First-principles data

Crystal; Space group; System; Theory; Volume per atom [Å^3/atom]; observed
KNbO3; P4mm; -0.75% uniaxial strain along [110]; r2SCAN; 13; unstrained KNbO3 (P4mm): volume = 12.98 Å³/atom (diffraction)